Simulation summary

Calculations on HfZrTiSiO8 (I-4m2) (+0.8% biaxial strain in the (001) plane) with GGA-PBE yield an atomic volume of 11.9 Å³ per atom.
With WC, we obtain for SiGa (I-4m2) an atomic volume of 16.9 Å³ per atom.
With LDA, we obtain for In2AlSb3 (P3m1) an atomic volume of 31.9 Å³ per atom.
When ZnS (P63mc) is measured, the volume is 19.81 Å³/atom (diffraction). Calculations on 2H-ZnS with revPBE+D3 yield an atomic volume of 19.7 Å³ per atom.
Calculations on HfTaPd<sub>2</sub>Si<sub>4</sub> (Pm) (-1% equibiaxial strain in (100)) with GGA-PBE yield an atomic volume of 15.9 Å³ per atom.
With r²SCAN, we obtain for LaCu<sub>2</sub>Si<sub>2</sub> (I4/mmm) an atomic volume of 17.0 Å³ per atom.
Experimentally, unstrained MnZn3 (Pm-3m) has a volume of 14.38 Å³/atom (diffraction). Calculations on MnZn<sub>3</sub> (P6<sub>3</sub>/mmc) (+2% axial strain in the [1-100] direction) with GGA-PBEsol yield an atomic volume of 13.3 Å³ per atom.
Calculations on MoVSe<sub>4</sub> (P-6m2) (-2.25% equibiaxial strain in (0001)) with rev-vdW-DF2 yield an atomic volume of 19.6 Å³ per atom.